Simulation summary

| Crystal | Space group | System | Method | Remark | Result | experiment |
|---|---|---|---|---|---|---|
| ilmenite CdSnO3 | R-3 | - | LDA | - | formation energy -1.6 eV/atom | - |
| cubic TiSr$_2$GeO$_6$ | Fm$\bar{3}$m | - | PBEsol+U | - | lowest optical phonon at the zone centre (negative if imaginary) -27.61 cm⁻¹ | - |
| trigonal GeSi$_3$C$_3$Sn | P3m1 | - | GFN1-xTB (tight binding) | - | bulk modulus 140 GPa | - |
| Hf$_3$Se$_5$Te | - | two-dimensional crystal, -1.6% uniaxial strain along a shortest lattice vector | GGA-PBE | - | energy relative to the unstrained cell 2.211 meV/atom; uniaxial stress, positive in tension -1.034 N/m | - |
| monoclinic AlSc$_3$O$_6$ | Cm | +1.6% uniaxial strain along [010], other dimensions held | GGA-PBE | doubtful | hole mass (harmonic mean over directions) 2.671 m_e | - |
| monoclinic Al$_6$Sb$_5$As | Pm | +1.5% uniaxial strain along [100] | GGA-PBEsol | - | hole mass (harmonic mean over directions) 0.170 m_e; energy relative to the unstrained cell 1.582 meV/atom; uniaxial stress, positive in tension 1.210 GPa | - |
| Mn$_2$AsPS$_6$ | - | two-dimensional crystal | r²SCAN | doubtful | electron affinity 5.5 eV | - |
| Li2PtF6 | P42/mnm | +2% biaxial strain in the (001) plane | GGA-PBEsol | - | energy relative to the unstrained cell 1.706 meV/atom; mean in-plane stress, positive in tension 1.925 GPa | - |
| YAl3O6 | R3 | +2.4% uniaxial strain along [0001] | GGA-PBE | - | calculated smallest direct gap 5.289 eV | - |
| hexagonal SiC | P6$_3$/mmc | - | GGA-PBE | - | density of states within about 0.2 eV of the Fermi level 0.120 states/eV per atom; energy relative to the P63mc structure 791.4 meV/atom | - |
| orthorhombic BC$_2$N | P222$_1$ | -2.4% biaxial strain in the (010) plane, other dimensions held | PBE0 | - | calculated band gap 4.1 eV | unstrained BC2N (phase not stated): band gap 2.0 eV |
| trigonal Hg$_2$SeTe | P3m1 | - | Stillinger-Weber (force field) | - | bulk modulus 46 GPa | - |
| cubic Cd$_8$Ir$_4$Gd$_3$ | Fm$\bar{3}$m | - | PBE+U | - | calculated gap between filled and empty bands at the mesh's k-points, which can be wider than the band gap (0 if under 0.1 eV) 0.00 eV | - |
| cubic SnTiO3 | Pm-3m | - | GGA-PBEsol | - | formation energy -2.3 eV/atom | - |
| tetragonal FeZnO$_2$ | P4/mmm | - | r²SCAN | - | density of states within about 0.2 eV of the Fermi level 0.320 states/eV per atom; mean Fermi velocity 4.487 10⁵ m/s; spin polarisation near the Fermi level -57.26 %; largest spin moment on one atom 3.216 μB | - |
| wurtzite CdS | - | - | PBEsol+D3(BJ) | - | bulk modulus 72 GPa | bulk modulus 59 GPa |
| monoclinic WTa$_7$C$_6$Si$_2$ | Cm | -0.8% uniaxial strain along [001] | GGA-PBE | - | density of states within about 0.4 eV of the Fermi level 0.379 states/eV per atom; energy relative to the unstrained cell 0.561 meV/atom; uniaxial stress, positive in tension -1.778 GPa | - |
| BiTeCl | - | two-dimensional crystal, +0.8% uniaxial strain along a shortest lattice vector | SCAN | doubtful | ionization potential 6.1 eV | - |
| triclinic WO$_3$ | P1 | - | PET-OMat-S (machine-learned potential) | doubtful | volume 17 Å³/atom | WO3 (P21/c): volume 13.24 Å³/atom (diffraction) |
| orthorhombic Ti$_3$SrCa$_2$O$_9$ | Amm2 | - | r²SCAN | - | density 4.313 g/cm³; mean distance to the nearest neighbour 2.016 Å; lattice constant a 3.872 Å; lattice constant b 16.45 Å; lattice constant c 5.504 Å; mean distance from the Ca site to its 12 nearest neighbours 2.746 Å | - |
| tetragonal CoMnSr$_2$O$_6$ | P4/mmm | -1.6% biaxial strain in the (100) plane | LDA | - | calculated band gap 0.0 eV | - |
| cubic Sb | Fm$\bar{3}$m | - | r²SCAN | - | volume 27 Å³/atom | volume 24.49 Å³/atom (diffraction) |
| NaSr2SiI | P4mm | -2% uniaxial strain along [001] | PET-OMat-S (machine-learned potential) | - | lowest optical phonon at the zone centre (negative if imaginary) 40.17 cm⁻¹ | - |
| orthorhombic Ni$_7$Fe | Cmmm | -2.4% uniaxial strain along [001] | GGA-PBEsol | - | magnetic moment 0.9 μB/atom | - |